First-principles data

## rhombohedral Sn2Co3Te2 (space group R-3m, #166)
SevenNet-0 (machine-learned potential) results
V/N: 18.7 Å³/atom

## monoclinic CrWCo2O8 (space group P2, #3)
DFT (PBE) results
avg. NN distance at the Cr site (6 neighbors): 1.938 Å

## rhombohedral AlF3
WC results
remark: doubtful
hole effective mass mh* harmonically averaged over directions: 3.166 m0

## trigonal Al3N2P (space group P3m1, #156)
MACE-MPA-0 (machine-learned potential) results
elastic constant C44: 62.38 GPa
Poisson's ratio νH in the Hill approximation: 0.299
hardness (Vickers, empirical estimate): 9.877 GPa
polycrystalline longitudinal elastic wave velocity vl: 8.928 km s⁻¹
transverse elastic wave velocity in the polycrystal: 4.783 km s⁻¹
θD^el: 667.2 K

## orthorhombic Ni5PtCoMn (space group Pmmm, #47), -0.5% (001) biaxial strain
DFT (PBE) results
N(E) within ~0.2 eV of EF: 1.253 states/eV per atom
degree of spin polarisation around EF: -47.60 %
maximum local spin moment: 3.329 μB
strain energy Es: 0.656 meV per atom
half-trace of the in-plane stress tensor (compression negative): -1.762 GPa

## tetragonal Sn3In3ZrCa (space group P4mm, #99)
DFT (PBE) results
formation energy from the elements: -0.25 eV/atom

## Li2Zn2AlSb (space group R3m), +2% uniaxial strain along [0001]
DFT (LDA) results
V/N: 17.7 Å³/atom

## YScAlN3 (space group Cm)
PET-OMAD-S (machine-learned potential) results
V/N: 11.2 Å³/atom

## trigonal Cd3HgS3Se (space group P3m1, #156)
DFT (PBE) results
crystal density: 5.435 g/cm³
average nearest-neighbor distance: 2.592 Å
unit cell dimension a: 4.253 Å
c: 13.90 Å
avg. NN distance at the Cd site (4 neighbors): 2.593 Å

## tetragonal PbTiBa2O6 (space group P4/mmm, #123)
BLYP results
N(E) within ~0.2 eV of EF: 0.143 states/eV per atom

## orthorhombic Hf2LaKO6 (space group Amm2, #38), pressure: 4 GPa
DFT (PBEsol) results
maximum distance from O to its first-shell neighbors: 2.070 Å
volumetric strain: -2.352 %

## gamma-La, pressure: 1 GPa
SCAN results
N(E) within ~0.2 eV of EF: 2.673 states/eV per atom
⟨vF⟩: 3.089 10⁵ m/s

## hcp Ta
DFT (r2SCAN) results
V/N: 18.6 Å³/atom
observed: Ta (P-421m): volume = 18.34 Å³/atom (diffraction)

## CsNbSe3 (space group Pm-3m)
vdW-DF-cx results
Poisson's ratio νH in the Hill approximation: 0.265
polycrystalline longitudinal elastic wave velocity vl: 4.571 km s⁻¹
transverse elastic wave velocity in the polycrystal: 2.586 km s⁻¹
θD^el: 284.7 K

## monoclinic CuLaSTe (space group P21/c, #14), +1.5% (010) biaxial strain
DFT (PBEsol) results
calculated minimum direct energy gap: 0.350 eV

## W4GeSi7 (space group Pm), -1.6% biaxial strain in the (001) plane
DFT (PBE) results
calculated band gap: 0.00 eV

## W2SSe3 (space group P-3m1)
HSE06@PBE results
calculated minimum direct energy gap: 2.070 eV

## orthorhombic AlGaN2 (space group Ima2, #46)
DFT (PBEsol) results
remark: doubtful: it includes the strain energy of another functional's geometry
energy relative to the P-4m2 ordering: 1.679 meV per atom

## Ca2TiSiO6 (space group Fm-3m), +4.5% biaxial strain in the (001) plane
DFT (r2SCAN) results
effective mass of electrons: 1.24 m0

## rock salt CdTe (space group Fm-3m, #225), uniaxial [110] strain of -2.25%
DFT (r2SCAN) results
crystal density: 7.130 g/cm³
average nearest-neighbor distance: 3.025 Å
smallest first-neighbour distance of cadmium: 3.025 Å
maximum distance from Cd to its first-shell neighbors: 3.056 Å
mean lateral strain ε_lat: 0.766 %
observed: unstrained CdTe (F-43m): density = 6 g/cm³ (300 K)

## zinc-blende CdS (space group F-43m), -1% biaxial strain in the (001) plane
hybrid DFT (HSE06) results
calculated band gap: 2.20 eV
observed: unstrained CdS (zincblende, F-43m): band gap = 2.4 eV (300 K, direct)

## orthorhombic Sn3GeSi2N8 (space group Imm2, #44)
DFT (PBEsol) results
maximum distance from Sn to its first-shell neighbors: 2.151 Å

## tetragonal CaSrTe2 (space group P4/mmm, #123)
DFT (r2SCAN) results
crystal density: 4.515 g/cm³
average nearest-neighbor distance: 3.277 Å
unit cell dimension a: 4.635 Å
c: 6.554 Å
avg. NN distance at the Te site (6 neighbors): 3.277 Å

## SnGeO4 (space group P-421m), +1.5% shear strain between [001] and [110]
HSE06@PBE results
calculated band gap: 2.79 eV